First-principles data

* B19 MoRh(001) slab: the study of adsorption in HSE06 (starting from r²SCAN's structures) E_ads of CO (HSE06) -1.547 eV
* Li3Sn5Sr2 in Ibam, No. 72: r2SCAN meta-GGA E_f -0.52 eV atom⁻¹
* α-sodium carbonate(11-23) slab: r²SCAN+rVV10 specific surface energy 0.53 J/m2
* BCo4Sm in P6/mmm, No. 191: r2SCAN meta-GGA bulk modulus K 162 GPa
* C2N2S(113) slab in Cmce, No. 64: r²SCAN+rVV10 (remark: perhaps lowered by a distortion) specific surface energy 0.12 J/m2
* Pb2S5 in P1, No. 1: HSE06 hybrid DFT Nv*K* for holes (HSE06) 1.8, smallest principal hole effective mass (HSE06) 0.34 mₑ, largest eigenvalue of the HSE06 hole effective mass tensor 4.49 mₑ, smallest HSE06 direct gap between the top two valence bands near the band edge 0.70 eV, assured valence-band Fermi surface complexity factor Nv*K* from HSE06 1.8, assured hole density-of-states effective mass (HSE06) 0.83 mₑ
* V4GaC3 in P63/mmc, dilute S solute: r2SCAN meta-GGA ΔH_sol(S on C site) 1.15 eV, E_sol(S_C) at the solubility limit 2.69 eV, misfit volume of substitutional sulfur on the carbon sublattice 10.5 Å³
* Cu2SnY2 in Cmmm, No. 65: RPBE DFT-RPBE adsorption energy E_ads of H -0.619 eV, DFT-RPBE CO adsorption energy -1.13 eV, ΔE(*H) − ΔE(*CO) (GGA-RPBE) 0.51 eV
* CaCo2P2 in I4/mmm: r2SCAN meta-GGA maximum local magnetic moment 0.73 μB, μ0M 0.23 T, absolute value of the spin polarization at EF 21 %, energetic preference for ferromagnetism over the lowest-lying alternative ordering 4 meV per magnetic atom; vs measured: ordered moment 0.35 μB (single crystal, for Co, 4.2 K, zero-field 59Co NMR)
* sudburyite (PdSb) in P63/mmc: r²SCAN+rVV10 atomic volume 20.4 Å^3/atom; vs measured: volume 20.10 Å³/atom (diffraction)
* Cu17Sn2 in R-3m, No. 166: r2SCAN meta-GGA mass density 8.83 g cm⁻³, decomposition energy (negative if stable) 106 meV atom⁻¹, cohesive energy per atom 3.72 eV atom⁻¹, D(EF) 0.35 per eV per atom
* TiNbAs in Pnma: r2SCAN meta-GGA bulk modulus K 167 GPa
* strontium gallium tantalate (Sr2GaTaO6) in I4/m, No. 87: r2SCAN meta-GGA atomic volume 12.3 Å^3/atom; vs measured: volume 12.27 Å³/atom (298 K, diffraction)
* Nb5W3 in P4/mmm, No. 123: r2SCAN meta-GGA bulk modulus K 219 GPa
* ReSi in P213: r2SCAN meta-GGA E_f -0.29 eV atom⁻¹; vs measured: formation enthalpy -52.7 kJ/mol (cubic, 298 K, uncertainty 20.9 kJ/mol)
* In2SeSi in I-42d, No. 122: r²SCAN+rVV10 bulk modulus K 54 GPa